DFT results

* ordered Hg₀.₅Zn₀.₅Se (P3m1): Stillinger-Weber (force field) volume 25.3 Å3/atom
* CsOs2O6 (Fd-3m): MACE-MPA-0 (machine-learned potential) volume 15.1 Å3/atom
* rutile GeO₂ (P4₂/mnm), uniaxial strain ∥ [100]: -1%: rigid-ion Morse (force field) volume 9.4 Å3/atom; vs observed: unstrained GeO2 (P42/mnm): volume 9.22 Å³/atom (diffraction)
* SiGe (P-6m2): DFT (PBE) volume 22.0 Å3/atom
* BiSbSeTe₂ (Cm), uniaxial strain ∥ [100]: -0.8%: PBE+D3(BJ) volume 30.7 Å3/atom
* In₂Ga₃Al₃N₈ (Pm): PET-OMat-S (machine-learned potential) volume 12.3 Å3/atom
* RuNiCu (P3m1): DFT (PBE) volume 12.4 Å3/atom
* Cu2HgSiTe4 (Ama2): DFT-LDA volume 27.1 Å3/atom
* ferroelectric LiNbO3 (R3c), +1.2% uniaxial strain along [0001]: PET-MAD-S 1.6+D3(BJ) (machine-learned potential) volume 10.4 Å3/atom; vs observed: unstrained LiNbO3 (R3c): volume 10.61 Å³/atom (293 K, diffraction)
* VNbN₂ (P6̄m2): MACE-MPA-0 (machine-learned potential) volume 9.9 Å3/atom
* SnPbGe2 (R3m), -0.5% uniaxial strain along [0001]: RPBE volume 32.9 Å3/atom
* Si4C3Ge (Cm): DFT (PBE) volume 12.6 Å3/atom